Computed values

According to r²SCAN, CaMg₃La₂Ir₄ (C222, No. 21) has a computed Eg of 0.00 eV. According to r²SCAN, MgSn2S2Se (I4mm) has a computed Eg of 0.51 eV. At the vdW-DF-C09 level, C₃H₃BrO₂ (Cmc2₁, No. 36) (under 3 GPa pressure) shows a hole effective mass mh* harmonically averaged over directions of 3.490 m0. At the rVV10 level, C₂H₂Cl₄ (P2₁/c, No. 14) (under 0.5 GPa pressure) (remark: without LO-TO splitting) shows a highest optical phonon frequency at Γ of 3030 cm^-1. At the MACE-MPA-0 (machine-learned potential) level, Fe₃GaN (Cmcm, No. 63) shows an average volume per atom of 10.7 Å³ per atom. At the PET-OMat-S (machine-learned potential) level, Y₅PAs₄ (Immm, No. 71) shows an average volume per atom of 24.4 Å³ per atom. According to r²SCAN, gallium(II) sulfide (R-3m, No. 166) (uniaxial [11-20] strain of -1.2%) has a computed Eg of 2.09 eV. Experimentally, GaS (3-layer polytype, R-3m) has a band gap of 2.55 eV (film, room-temperature photoluminescence). At the PET-OMAD-S (machine-learned potential) level, CuZnHgBSe₄ (I-4, No. 82) shows a heat of formation of -0.28 eV/atom. At the LDA level, Mn₂CoSi (F-43m, No. 216) (remark: doubtful: it includes the strain energy of another functional's geometry) shows a heat of formation of -0.16 eV/atom. At the r²SCAN level, Ba₄Sr₃MgGe₄ (Pm, No. 6) (+2.25% biaxial (001) strain at constant perpendicular cell length) shows a computed Eg of 0.37 eV. According to SCAN+rVV10, KNa₂P (Pmmn, No. 59) has an average volume per atom of 27.4 Å³ per atom. At the HSE06+D3(BJ) level, Nb₂Re₂S₅Te₃ (P3m1, No. 156) ((0001) biaxial strain, ε = -1%) shows a computed Eg of 0.00 eV. According to PBEsol, Zr6GeSb2 (P-62m) (P-62m order with 42% unlike pairs) has a computed Eg of 0.00 eV. According to r2SCAN+rVV10, fcc Ar (Fm-3m) has an average volume per atom of 33.7 Å³ per atom. At the TASK level, 3R-copper scandium oxide shows a computed direct band gap of 3.053 eV. Experimentally, it has an optical gap of 3.88 eV (3-layer polytype, powder, UV-vis absorption spectra). According to HSE06+D3, Mg2Al2Se5 (P-3m1) (at 3 GPa) has a unit-cell edge length a of 3.800 Å, a c-axis length of 15.57 Å, a density of 4.243 g/cm³, a mean NN distance of 2.424 Å, a shortest Se–neighbor distance in the first coordination shell of 2.263 Å and a distance from selenium to the furthest atom in its first coordination sphere of 2.691 Å. When Mg2Al2Se5 (P-3m1) at ambient pressure is measured, a = 3.88 Å. At the M06-SX level, Pb3CdSe4 (I4/mmm) shows a computed direct band gap of 0.797 eV. According to r²SCAN, OsGaO₄ (P2₁/c, No. 14) ((100) biaxial strain, ε = -1%) has an average volume per atom of 10.3 Å³ per atom. According to PBEsol, PbBi2O4 (C2/m) has a heat of formation of -1.07 eV/atom. According to r2SCAN+SOC, La4SbTe3 (Cmmm) (remark: doubtful: it includes the strain energy of another functional's geometry) has a heat of formation of -1.79 eV/atom. According to PBEsol+SOC, Y₃Fe₂Au (P4/mmm, No. 123) has a largest magnitude of the atomic orbital moment μL of 0.067 μ_B. At the WC level, CuAu-ordered Ga₂PAs (P-4m2, No. 115) shows an average volume per atom of 21.8 Å³ per atom. According to WC, tetracobalt nitride (Pm-3m, No. 221) (under 16 GPa pressure) has an electronic DOS in a window of about ±0.2 eV centered on the Fermi energy of 1.307 states/eV per atom, a spin polarisation in the vicinity of the Fermi level of -75.59 % and a largest local magnetic moment (spin contribution) of 1.876 μ_B. In experiments on Co4N (Pm-3m), the ordered moment is 1.43 μB (film, for Co, 300 K, XMCD). According to EAM (force field), Ti2W5 (Fmmm) (remark: without LO-TO splitting) has a highest optical phonon frequency at Γ of 279 cm^-1. At the HSE06 level, CaZrSeO₆ (P312, No. 149) ((11-20) biaxial strain, ε = +1.6%) shows a strain perpendicular to the (11-20) plane of -1.166 %. According to r2SCAN+rVV10, MgGeO2 (Cm) has a density of 4.091 g/cm³, a mean NN distance of 1.918 Å, a unit-cell edge length a of 14.73 Å, a lattice parameter b of 3.049 Å, a c-axis length of 4.661 Å and an angle between the a and c axes of the conventional cell of 90.02 deg. According to r²SCAN, orthorhombic MnAl₆ (uniaxial [001] strain of -2.25%) has an electronic DOS in a window of about ±0.4 eV centered on the Fermi energy of 0.318 states/eV per atom, a strain energy Es of 3.686 meV atom⁻¹ and a uniaxial stress σ (positive in tension) of -3.587 GPa. At the LDA (VWN) level, As2S3 (Pnma) (on the lattice of As2Se3) shows an electron band mass of 0.36 m0. According to HSE06, GeAs₄S₇ (P-3m1, No. 164) has an electron band mass of 0.23 m0. According to r2SCANh, Sb2STe2 (P2/m) has a computed direct band gap of 0.627 eV. At the PBEsol level, SmB₅C (P4mm, No. 99) ((001) biaxial strain, ε = -0.5%) shows a net magnetic moment μ of 0.84 Bohr magnetons per atom. At the LDA level, HfIrNiSi₂ (Cccm, No. 66) (remark: doubtful: it includes the strain energy of another functional's geometry) shows a heat of formation of -0.84 eV/atom.